With SevenNet-l3i5 (machine-learned potential), we obtain for In3AsSb2 in Cc (P1 ordered phase, 56% dissimilar pairs) an energy of formation of -0.15 eV per atom. Calculations on InAlSb2 in P3m1 with PET-MAD-S 1.6 (machine-learned potential) yield an energy of formation of -0.23 eV per atom. With GGA-PBE, we obtain for PdAuSn8 in C222 (remark: doubtful: it includes the strain energy of another functional's geometry) an energy of formation of -0.14 eV per atom. Experiment gives PtSi (Pnma) a formation enthalpy of -120 kJ/mol (298.15 K). With GGA-PBE, we obtain for orthorhombic PtSi in Pnma (remark: doubtful: it includes the strain energy of another functional's geometry) an energy of formation of -0.64 eV per atom. Calculations on HgSnCO in R3m with r2SCAN+D3(BJ) (remark: doubtful: it includes the strain energy of another functional's geometry) yield an energy of formation of 0.03 eV per atom. Calculations on ordered WSe1.5Te0.5 in P-3m1 (P-3m1 ordered phase, 20% dissimilar pairs) with PBE+D3(BJ) yield an energy of formation of -0.42 eV per atom. Experimentally, LuH2 (Fm-3m) has a formation enthalpy of -49.5 kcal/mol (from dissociation pressures). Calculations on fluorite-type lutetium dihydride with MACE-MPA-0 (machine-learned potential) yield an energy of formation of -0.76 eV per atom. In the lab, ZrN (Fm-3m) shows a formation enthalpy of -87 kcal/mol (298 K). With GGA-PBE, we obtain for zirconium(III) nitride (ZrN) in P-6m2 (remark: doubtful: it includes the strain energy of another functional's geometry) an energy of formation of -1.37 eV per atom. Calculations on Ag2CuAl2 in I4/mmm with GGA-PBE (remark: doubtful: it includes the strain energy of another functional's geometry) yield an energy of formation of -0.10 eV per atom. Calculations on Al2Co2Ti3 in C2/m with MACE-MPA-0 (machine-learned potential) yield an energy of formation of -0.35 eV per atom. Experiment gives GeF2 (P212121) a formation enthalpy of -157.3 kcal/mol, or -2.274 eV/atom (single crystal, 298 K, fluorine bomb calorimetry). Calculations on GeF2 in Pnma with DFT-LDA (remark: doubtful: it includes the strain energy of another functional's geometry) yield an energy of formation of -2.20 eV per atom. With GGA-PBE, we obtain for Co2Pt2SiGe in P-6m2 (remark: doubtful: it includes the strain energy of another functional's geometry) an energy of formation of -0.22 eV per atom.